Calculated properties

Mn3CuAl4 [Pmmm, orthorhombic], (001)-plane biaxial strain: +2.4%, cell clamped out of plane | r²SCAN | net spin moment 1.10 μ_B/atom
C2As2F12N2Te4 [P2_1/c, monoclinic], P = 0.5 GPa | DFT-LDA | average electron effective mass 2.36 m₀
LuScTa2O8 [P2, monoclinic] | SevenNet-l3i5 (machine-learned potential) | cell volume per atom 12.3 A^3/atom
C6H12N2S4 [P-1, triclinic], P = 1 GPa | mTASK (remark: doubtful) | average electron effective mass 0.64 m₀
3R-CuFeO2 | SevenNet-0 (machine-learned potential) | cell volume per atom 11.8 A^3/atom [measured: volume = 11.41 Å³/atom (diffraction)]
RhAgNiAl5 [P3m1], at 2 GPa | optB88-vdW | density of electronic states g(E) within roughly 0.2 eV on either side of the Fermi level 0.232 states/eV per atom
La2Y4Au4ZnAgIn6 [Imm2, orthorhombic] | HSE | cell volume per atom 23.8 A^3/atom
NiPtBi3 [P2_1/m, monoclinic], P = 6 GPa | v2-sregTM | density of electronic states g(E) within roughly 0.2 eV on either side of the Fermi level 0.465 states/eV per atom
Sc2CF2 [R-3m], +2.25% shear strain between [11-20] and [0001] | DFT-LDA (remark: doubtful) | average electron effective mass 0.63 m₀
Ni2Te3 [R-3, rhombohedral] | r2SCAN+rVV10 | computed band gap Eg 0.00 eV
Nb3MoRu2 [P4/mmm, tetragonal] | SevenNet-0 (machine-learned potential) | cell volume per atom 16.5 A^3/atom
SrCuSn [P6_3/mmc, hexagonal] | WC | density of electronic states g(E) within roughly 0.2 eV on either side of the Fermi level 0.850 states/eV per atom
HfCo2P2 [P-3m1, trigonal] | PET-OMat-S (machine-learned potential) | cell volume per atom 13.9 A^3/atom
AgAlS2 [P3m1, trigonal], -0.5% uniaxial strain parallel to [11-20] | GGA-PBEsol | computed band gap Eg 1.75 eV [measured: unstrained AgAlS2 (I-42d): band gap = 3.13 eV (single crystal, room-temperature gap)]
Be2AlGaSi2As6 [P1, triclinic] | MACE-MPA-0 (machine-learned potential) (remark: without LO-TO splitting) | top zone-centre optical mode 497 cm-1
Hf5N4 [I4/m, tetragonal], (110)-plane biaxial strain: -3.6%, cell clamped out of plane | GGA-PBEsol (remark: doubtful: the k-mesh, or the interpolation on it, may be too coarse) | density of electronic states g(E) within roughly 0.2 eV on either side of the Fermi level 0.413 states/eV per atom
RbLi2BrCl2 [Immm, orthorhombic], -0.8% uniaxial strain parallel to [010] | HSE | average electron effective mass 0.40 m₀
V4Pt5Pd [P4/mmm, tetragonal] | r²SCAN | cell volume per atom 14.2 A^3/atom
K4Cu2AsSb [Amm2], -3% uniaxial strain along [100] | HSE | maximum first-shell bond length around antimony 2.527 angstrom
Co2Pt [Cmcm, orthorhombic], uniaxially strained by -3.6% along [100], zero transverse strain | r2SCAN+rVV10 | computed band gap Eg 0.00 eV
Fe2Pd5Ni2Si [P4/mmm, tetragonal] | PET-OMat-S (machine-learned potential) | cell volume per atom 13.6 A^3/atom
PbV2O6 [Pmma] | HSE | computed band gap Eg 0.99 eV [measured: PbV2O6 (Pnma): band gap = 2.6 eV]
Rb2SnBr2I2 [I4/mmm, tetragonal] | r²SCAN | average electron effective mass 0.20 m₀
Pt5Cu [Amm2, orthorhombic] | HLE17 | density of electronic states g(E) within roughly 0.2 eV on either side of the Fermi level 1.445 states/eV per atom